Crystal	Symmetry	System	Theory	Remark	Result	experimental value
Sr4KP2I3	R-3m	Te_I	the study of a defect (r²SCAN, against HSE06's band edges, with one trapped carrier's self-interaction removed)	-	defect's formation energy in mid-gap, under the growth that favours it 0.17 eV; peak energy of the acceptor's emission 1.62 eV; defect's classical barrier to capture 2.03 eV	-
BeCu4	C2/m	-	DFT-r2SCAN	-	formation energy -0.03 eV/atom	-
AlFe4Ti2SiH	Pmmm	(011) facet, non-spin-polarized	DFT-PBEsol	-	surface energy 2.92 J/m2	-
Cs3TaO5	Cm	-	DFT-r2SCAN	-	volume 23.4 Å³/atom	-
InHgNa2	F-43m	-	r²SCAN+rVV10	-	net magnetic moment 0.00 μB/atom	-
La8CoTe7	Fm-3m	-	r²SCAN+rVV10	-	volume 33.3 Å³/atom	-
RuPtBi12Y2O24	R-3	-	DFT-r2SCAN	-	bulk modulus 66 GPa	-
Sn3CuZr5	P63/mcm	-	DFT-r2SCAN	-	net magnetic moment 0.00 μB/atom	-
SbAs	P213	(100) facet	r²SCAN+rVV10	-	surface energy 0.43 J/m2	-
Ni23Li2O24	R-3m	-	r²SCAN+U	-	net magnetic moment 0.04 μB/atom	-
Ta2WC3	R-3m	(01-12) surface	DFT-r2SCAN	-	surface energy 2.39 J/m2	-
Re3GeAs6	I4/mmm	-	r²SCAN+rVV10	-	volume 16.6 Å³/atom	-
cubic CdSe	F-43m	-	HSE06+D3	-	formation energy -0.69 eV/atom	CdSe (P63mc): formation enthalpy -144.8 kJ/mol
Sc2HfC2I	P63/mmc	-	r²SCAN, for its lowest face	-	surface energy 0.12 J/m²; work function 3.52 eV	-
Pd6Ge2Bi	P-62c	-	r²SCAN+rVV10	-	bulk modulus 152 GPa	-
Co7Ge2	Cmcm	(001) facet	DFT-r2SCAN	-	work function 4.66 eV	-
MgCd2ZnTe4	I-4	-	DFT-r2SCAN	-	density 5.18 g/cm³; energy above competing phases 8 meV/atom; cohesive energy 2.48 eV/atom	-
GaHf2C	R-3m	-	DFT-r2SCAN	-	shear modulus 101 GPa; Young's modulus 246 GPa	-
Ba4P2S	I-42d	-	DFT-r2SCAN	-	shear modulus 20 GPa; Young's modulus 49 GPa	-
InTlS2	P212121	-	r²SCAN+rVV10	-	formation energy -0.66 eV/atom	-
Sc4Bi2N3	P-3m1	-	DFT-r2SCAN	-	volume 17.2 Å³/atom	-
SiSe2	P-4m2	-	HSE06+D3	-	volume 23.5 Å³/atom	SiSe2 (Ibam): volume 28.25 Å³/atom (diffraction)
spinel Ga2MnO4	-	-	r²SCAN+U	-	net magnetic moment 0.00 μB/atom	-
Nb3BiNa11KO16	Cm	(021) facet	DFT-r2SCAN	-	surface energy 0.45 J/m2	-
FeNiBiSbS2	P21	-	DFT-HSE06	-	computed band gap 0.00 eV	-
Zr3C2As2	P63/mmc	-	DFT-r2SCAN	-	volume 16.3 Å³/atom	-
Os4Ta3Li	I41/amd	(211) facet	DFT-r2SCAN	-	work function 4.10 eV	-
Co2NbScSi2	Pmn21	-	DFT-r2SCAN	the magnetic order is undecided	largest atomic moment 0.76 μB; magnetisation 0.21 T; size of the spin polarisation at Fermi level 4 %; lead of parallel spins over the best other order 3 meV per magnetic atom	-
NbSe2	P-62c	non-spin-polarized	r²SCAN+rVV10	-	computed band gap 0.00 eV	NbSe2 (P63/mmc): band gap 0 eV (a metal, no gap)
TaPbSr4N3	P21	-	DFT-r2SCAN	-	volume 27.2 Å³/atom	-
MnNiGa2	C2/m	-	DFT-r2SCAN	-	density 8.10 g/cm³; energy above competing phases 88 meV/atom; cohesive energy 3.65 eV/atom; states at Fermi level 0.40 per eV per atom	-
SnCa6O8	Fm-3m	-	DFT-HSE06	-	computed least direct gap 4.94 eV; density 3.75 g/cm³; energy above competing phases 3 meV/atom	-